zinc-blende gallium phosphide; HSE06+D3; volume: 19.7 Å3/atom [measured: volume 20.24 Å³/atom (diffraction)]